[PBE+D2] orthorhombic Sb2Se3 (Pnma): theoretical Eg (direct) = 0.821 eV [lab value: smallest direct gap = 1.17 eV (orthorhombic, 298 K)]
[HSE06@PBE] monoclinic LiAsSe2 (110) (C2/m), thickness t = 5.4 Å: theoretical Eg (direct) = 0.652 eV [lab value: bulk LiAsSe2 (Cc): band gap = 1.11 eV (powder)]
[GGA-PBEsol] cubic SnS2 (001) (Fd-3m), thickness t = 5.2 Å: theoretical Eg (direct) = 1.389 eV [lab value: bulk SnS2 (P-3m1): smallest direct gap = 2.88 eV (optical measurement)]
[r²SCAN] 1T-SnSe2, sheet, 1L nanosheet: theoretical Eg (direct) = 1.403 eV [lab value: bulk SnSe2 (P-3m1): smallest direct gap = 1.62 eV (optical measurement)]
[GGA-PBEsol] tetragonal ordered Zr0.5Hf0.5Se2 (100) (I-4m2), thickness t = 7.9 Å: theoretical Eg (direct) = 0.702 eV
[PW91] rhombohedral ZnBi2Te4 (R-3m), sheet, 2-layer slab: theoretical Eg (direct) = 0.576 eV
[GGA-PBEsol] hexagonal diamond (C), (0001) slab, H-terminated 14.6 Å slab: theoretical Eg (direct) = 2.348 eV [lab value: bulk C (diamond, Fd-3m): smallest direct gap = 7.3 eV]
[GGA-PBE] orthorhombic ordered Sn0.5Ge0.5O2 (Pmn21): theoretical Eg (direct) = 0.672 eV